How well do first-principles methods describe Cr7Se8 (C2/m)?

Volume: calculated: MACE-MPA-0 (machine-learned potential) 19.46 Å³/atom; r2SCAN 19.64 Å³/atom; PBE 18.8 Å³/atom; PBEsol 17.53 Å³/atom | lab: 18.64 Å³/atom (diffraction)
Density: calculated: PBE 5.86 g/cm³; PBEsol 6.29 g/cm³; r2SCAN 5.61 g/cm³ | lab: 5.91 g/cm³ (monoclinic, X-ray density, X-ray diffraction)